[DFT (PBEsol)] Ir1 Ta1 in Cmmm, on the lattice of VIr: calculated band gap = 0.00 eV
[DFT (PBEsol)] Sn1 Ti5 in Cmmm: D(E) averaged from about 0.2 eV below to about 0.2 eV above E_F = 1.210 states/eV per atom, orientationally averaged unscreened plasma frequency = 2.517 eV, mean ρ_0 × λ over crystal directions = 17.68 10⁻¹⁶ Ω m²
[hybrid DFT (HSE06)] ZrPtPdZn in F-43m: D(E) averaged from about 0.2 eV below to about 0.2 eV above E_F = 0.468 states/eV per atom, average Fermi velocity = 6.283 10⁵ m/s
[DFT-LDA] Al2TeS in C2/m: formation energy per atom = -0.59 eV per atom
[PBEsol+SOC] Ba1 Ge1 Mn1 in P4/nmm, -3% biaxial strain in the (100) plane: D(E) averaged from about 0.2 eV below to about 0.2 eV above E_F = 1.019 states/eV per atom, largest on-site spin moment = 3.397 μB, largest absolute orbital contribution to an atom's magnetic moment = 0.019 μB; vs measured: unstrained Ba1 Ge1 Mn1 (P4/nmm): ordered moment = 3.7 μB (for Mn, by neutron diffraction)
[PET-OMat-S (machine-learned potential)] C5 Nb1 V1 W3 in P3m1: K_0 = 334 GPa
[HISS] F6 Hf1 Mn1 in R-3: calculated band gap = 6.94 eV
[DFT (PBEsol)] Ba1 Cu1 Ni1 Si1 in P6_3mc (remark: without LO-TO splitting): highest-frequency Γ mode without LO–TO splitting = 350 cm^-1